Computed values

[r2SCAN, with independent particles] La2Cu2Tl in Cmmm: extinction coefficient κ of the film at a wavelength of 248 nm = 2.13, index of refraction of the film at 248 nm = 1.35
[r2SCAN] Sr2GeS4 in Ama2: volume per atom = 25.9 A^3/atom
[r2SCAN] PrPa2O6 in P-3m1: volume per atom = 13.9 A^3/atom
[r2SCAN] ThRhCd2 in Cmcm, (112) surface: WF = 3.74 eV
[r2SCAN] Bi2O2(SO4) in C2/c: κL along the highest-κ direction at 300 K (r2SCAN, BTE) = 1.73 W/m-K
[r2SCAN] CaSn2O3 in Pnma: enthalpy of formation = -1.99 eV/atom
[r2SCAN+rVV10] AgZnGaS3 in P21: volumetric mass density = 4.56 g/cm3, energy above the convex hull of competing phases = 10 meV/atom, cohesive energy = 3.58 eV/atom
[r2SCAN] Sr6Nb2O11 in P1, (2-10) surface plane: surface energy σ = 1.02 J m⁻²
[Boltzmann equation in r2SCAN+rVV10, with Y's mass set to 209] YTeBr in Pmmn, temperature: 300, mass of: Y, mass: 209.0: wave-like tunneling fraction of the lattice thermal conductivity at 300 K from the Boltzmann transport equation in r2SCAN with the mass of one element altered = 1.00 %, r2SCAN BTE 4ph share of heat-carrying phonon scattering at T = 300 K with mass substitution on one element = 17.0 %, phonon MFP at 50% κL accumulation at 300 K from the r2SCAN BTE with the atomic mass of one element modified = 36.5 nm, BTE-calculated LTC along the a axis at 300 K using r2SCAN with one element assigned a different mass = 4.80 W/m-K, r2SCAN lattice thermal conductivity κ_lat in the b direction at 300 K from the Boltzmann transport equation with one element's mass altered = 3.66 W/m-K, phonon thermal conductivity in the c direction at 300 K from the BTE with r2SCAN force constants and one element assigned a different mass = 0.86 W/m-K
[r2SCANh] BiInO3 in Pna21: volume per atom = 14.1 A^3/atom; vs experiment: volume = 13.99 Å³/atom (diffraction)
[PBEsol] Nd3CuSi3 in Imm2 (remark: 4f moments left out): net magnetic moment μ = 0.00 μB/atom
[r2SCAN+U, at 300 K with vibrations] CaCrO3 in Pnma: r2SCAN+U volume at 300 K including vibrational effects = 10.61 A^3/atom
[r2SCAN+rVV10] Cu2HgSnTe4 in I-42m: volumetric mass density = 6.67 g/cm3, energy above the convex hull of competing phases = 2 meV/atom, cohesive energy = 2.95 eV/atom, electronic density of states at the Fermi level N(EF) = 0.03 per eV per atom; vs experiment: density = 6.81 g/cm³ (tetragonal, calculated from X-ray cell)
[r2SCAN] C14 ZrAl2 in P63/mmc: ratio of the two largest principal plasma energies (smaller/larger) = 0.84, integrated solar absorptance A_sol of an optically flat surface = 43 %, T_vis (daylight, 200 nm thick film) = 0.00 %, negative of the ratio of the real to the imaginary part of the permittivity at 555 nm = 0.00, reflectivity at 555 nm = 54 %, polarization contrast in reflectance at 555 nm = 5 points
[r2SCAN+rVV10] Er5Al in C2/m: volumetric mass density = 8.57 g/cm3, electronic density of states at the Fermi level N(EF) = 0.96 per eV per atom
[r2SCAN] ZrIr in Cmcm, (111) surface: surface energy σ = 1.86 J m⁻²
[r2SCAN+U] cobalt pyrophosphate in P21/c: bulk modulus = 120 GPa
[r2SCAN] K3Pt4Cd4 in I-43m: volume per atom = 25.9 A^3/atom
[HSE06] Cu2InGaTe4 in I-4: lattice thermal conductivity along the most conductive direction at 300 K from the Boltzmann transport equation with HSE06 = 7.07 W/m-K
[r2SCAN+rVV10] Tl5Nb2S4Br9 in Immm: volume per atom = 28.6 A^3/atom
[HSEsol] chalcopyrite cadmium germanium phosphide (remark: without LO-TO splitting): highest Γ-point phonon frequency = 403 1/cm
[r2SCAN+rVV10] AgInSnSe4 in I-4: volume per atom = 27.8 A^3/atom
[DD-RSH-CAM with spin-orbit coupling] InGeSe in R-3m: calculated DD-RSH-CAM direct–fundamental gap difference Eg,dir − Eg = 0.00 eV
[GW (G₀W₀@r2SCAN)] orthorhombic InS in Pnnm, start: r²SCAN: calculated band gap Eg = 1.95 eV; vs experiment: band gap = 1.9 eV (single crystal, 300 K, optical measurements)